DFT results

- Si₂GeO₆ (C222, orthorhombic): GGA-PBEsol average nearest-neighbor distance around Ge (CN = 4) 1.749 Å
- CdHgSTe (P3m1), neutral Te-on-S antisite, 36-atom cell, from the pure elements: PBE+D3(BJ) (remark: doubtful: it includes the strain energy of another functional's geometry) defect formation enthalpy ΔHf 0.04 eV
- HfSe (P-6m2), (11-20) surface, 7.0 Å film: r²SCAN average nearest-neighbour interatomic distance 2.634 Å, slab thickness between the outermost nuclei 5.810 Å, shortest interatomic distance d_min 2.597 Å
- Ni₃Te₄ (C2/m, monoclinic): GGA-PBEsol (remark: doubtful) formation energy -0.25 eV atom⁻¹
- Cd₂Zn₄S₃Te₂Se (Cm, monoclinic): r2SCAN+SOC (remark: doubtful: it includes the strain energy of another functional's geometry) energy relative to the composition-weighted average of Cd₂Zn₄S₃Te₃ and Cd₂Zn₄S₃Se₃ in their Cm forms 24.82 meV/atom
- ordered Ge₁.₅Si₁.₅N₄ (P6̄, hexagonal), S_N defect (next to 3 Ge), 1 in 16: GGA-PBEsol lattice parameter a 8.013 Å, cell parameter along the c axis 3.037 Å, mean distance between the dopant and its 3 nearest neighbours 2.259 Å, ΔV/V (per-atom volumes) 4.889 %
- elemental phosphorus, freestanding sheet: GGA-PBEsol VBM depth below vacuum 6.18 eV
- awaruite (Ni₃Fe), (111) surface, 6.1 Å film: PET-OMat-S (machine-learned potential) surface energy per unit area 2.11 J/m2
- C40 TaSi2 (P6222): WC electronic DOS in a window of about ±0.4 eV centered on the Fermi energy 0.300 states/eV per atom
- bcc indium metal: PET-OMAD-S (machine-learned potential) volume 25.8 Å³ per atom [experiment: In (I4/mmm): volume 25.49 Å³/atom (diffraction)]
- GaB₅As₆ (Cm, monoclinic), Ga_B× defect (site 4 of 5), 36-atom cell: GGA-PBE computed widest band gap in the vicinity of the Fermi level 0.437 eV, computed energy of the lowest unoccupied state relative to the highest occupied state 0.437 eV
- RuCoPtNi (P4mm, tetragonal), (110) surface, 5.6 Å film: r²SCAN (remark: doubtful) net magnetic moment μ 1.02 μ_B/atom
- ZnCdHg2S3Se (Pmm2): r²SCAN bulk elastic modulus 60 GPa
- hafnium orthosilicate (Pmn2₁, orthorhombic): HSE06@PBE computed electronic band gap 4.88 eV [experiment: HfSiO4 (amorphous): band gap 6.0 eV]
- RbNaF2 (R-3m), neutral F vacancy, 28-atom cell, from the pure elements: r²SCAN defect formation enthalpy ΔHf 6.67 eV
- SnSSe (P3m1, trigonal), P_S defect (site 3 of 3), 1 in 12: PBE+D3(BJ) substitution energy 1.99 eV